Simulation summary

1. cubic HfTi3Ni4Sn4 in P-43m: PBEsol V/N 17 Å^3/atom
2. Heusler ZrNi2Ga in Fm-3m: r²SCAN V/N 14 Å^3/atom; vs experiment: volume = 14.21 Å³/atom (diffraction)